When LiLa2AuO2Te2 (P-4m2) (+1.5% biaxial strain in the (001) plane) is calculated with PBEsol (remark: without LO-TO splitting), the highest zone-center phonon frequency is 392 cm-1.
When CaF2-type platinum dialuminide (-2.4% strain applied along the [001] axis) is calculated with PBEsol (remark: without LO-TO splitting), the highest zone-center phonon frequency is 321 cm-1.
We ran MACE-MPA-0 (machine-learned potential) on HfNiSi3Ti (Amm2, orthorhombic) (remark: without LO-TO splitting) and found that its highest zone-center phonon frequency is 317 cm-1.
When BeBi4Si2Zn (I-4, tetragonal) is calculated with r2SCAN (remark: without LO-TO splitting), the highest zone-center phonon frequency is 428 cm-1.
When CsLiGeF6 (P312) (-1.5% biaxial strain in the (0001) plane) is calculated with r2SCAN (remark: without LO-TO splitting), the highest zone-center phonon frequency is 614 cm-1.
We ran HSE06 on CdMgTe7Zn5 (Cm, monoclinic) (remark: without LO-TO splitting) and found that its highest zone-center phonon frequency is 261 cm-1.
When Au2S4SiZn (I-42m, tetragonal) is calculated with PBEsol (remark: without LO-TO splitting), the highest zone-center phonon frequency is 479 cm-1.
We ran PBEsol on infinite-layer SrCuO2 (P4/mmm) (-1.6% biaxial strain in the (001) plane) (remark: without LO-TO splitting) and found that its highest zone-center phonon frequency is 581 cm-1. Measurements on unstrained SrCuO2 (Cmcm) find a highest zone-centre phonon of 580 cm⁻¹ (single crystal, polarized far-infrared reflectivity fit).
We ran LDA on CaMn2O8 (P-3m1) (remark: without LO-TO splitting) and found that its highest zone-center phonon frequency is 1022 cm-1.
When In4NAs3 (P3m1) (at 4.5 GPa) is calculated with MACE-MPA-0 (machine-learned potential) (remark: without LO-TO splitting), the highest zone-center phonon frequency is 523 cm-1.
When Ga2Al4PNAs4 (Cm) (+4.5% shear strain between [001] and [010]) is calculated with PET-MAD-S 1.6 (machine-learned potential) (remark: without LO-TO splitting), the highest zone-center phonon frequency is 596 cm-1.
We ran r2SCAN on Au2PdSn4 (R-3m, rhombohedral) (+2% strain applied along the [0001] axis) (remark: without LO-TO splitting) and found that its highest zone-center phonon frequency is 161 cm-1.
We ran PBEsol on HfSe2SnTe2 (C2/m, monoclinic) (remark: without LO-TO splitting) and found that its highest zone-center phonon frequency is 194 cm-1.
We ran PBEsol on BaGa3In (I4mm, tetragonal) (keeping the BaGa3Al lattice) (remark: without LO-TO splitting) and found that its highest zone-center phonon frequency is 201 cm-1.
We ran r2SCAN on Ba2OsO6 (P-3m1) (remark: without LO-TO splitting) and found that its highest zone-center phonon frequency is 808 cm-1.
When MgNa2PbSe4 (I-4, tetragonal) (under 1 GPa) is calculated with r2SCAN (remark: without LO-TO splitting), the highest zone-center phonon frequency is 316 cm-1.
When Cd3ZnSe4 (R3m) (at 1 GPa) is calculated with PBEsol (remark: without LO-TO splitting), the highest zone-center phonon frequency is 226 cm-1.
We ran PBEsol on Cd2SnTe4Tl2 (C2/m, monoclinic) (keeping the Tl2SnZn2Te4 lattice) (remark: without LO-TO splitting) and found that its highest zone-center phonon frequency is 158 cm-1.
When C6Ge5W (C222, orthorhombic) (under 3 GPa) is calculated with PET-OMAD-S (machine-learned potential) (remark: without LO-TO splitting), the highest zone-center phonon frequency is 790 cm-1.
We ran HSE06 on NScZr (P-6m2, hexagonal) (-1.5% isotropic strain within the (11-20) plane) (remark: without LO-TO splitting) and found that its highest zone-center phonon frequency is 587 cm-1.
When rock-salt titanium(IV) carbide (+1.5% strain along [110], no Poisson relaxation) is calculated with LDA (remark: without LO-TO splitting), the highest zone-center phonon frequency is 551 cm-1.
When Ga5In3Sb8 (P3m1, trigonal) is calculated with PBEsol (remark: without LO-TO splitting), the highest zone-center phonon frequency is 211 cm-1.
We ran HSE06 on HgPdZr4 (P4/mmm, tetragonal) (remark: without LO-TO splitting) and found that its highest zone-center phonon frequency is 222 cm-1.
We ran HSE06 on RbScO2 (P63/mmc) (+2% uniaxial strain along [1-100], other dimensions held) (remark: without LO-TO splitting) and found that its highest zone-center phonon frequency is 599 cm-1.
When A15 wolfram (+0.75% isotropic strain within the (001) plane) is calculated with r2SCAN (remark: without LO-TO splitting), the highest zone-center phonon frequency is 248 cm-1.
We ran PET-OMat-S (machine-learned potential) on YIrP (P-62m) (remark: without LO-TO splitting) and found that its highest zone-center phonon frequency is 325 cm-1.
When BeCs4Sb2 (R-3m, rhombohedral) is calculated with r2SCAN (remark: without LO-TO splitting), the highest zone-center phonon frequency is 707 cm-1.
We ran r2SCAN on HO2PbV (P4/mmm, tetragonal) (keeping the BaVO2H lattice) (remark: without LO-TO splitting) and found that its highest zone-center phonon frequency is 939 cm-1.
When CoCrNi2 (P4/mmm, tetragonal) is calculated with PBEsol (remark: doubtful; without LO-TO splitting), the highest zone-center phonon frequency is 284 cm-1.
When ScAgSe2 (P3m1) is calculated with SevenNet-0 (machine-learned potential) (remark: without LO-TO splitting), the highest zone-center phonon frequency is 229 cm-1.
We ran r2SCAN on Al3AsNP (Imm2, orthorhombic) (under 5 GPa) (remark: without LO-TO splitting) and found that its highest zone-center phonon frequency is 552 cm-1.
When gupeiite (triiron silicide) (-1.6% strain applied along the [001] axis) is calculated with r2SCAN (remark: without LO-TO splitting), the highest zone-center phonon frequency is 349 cm-1.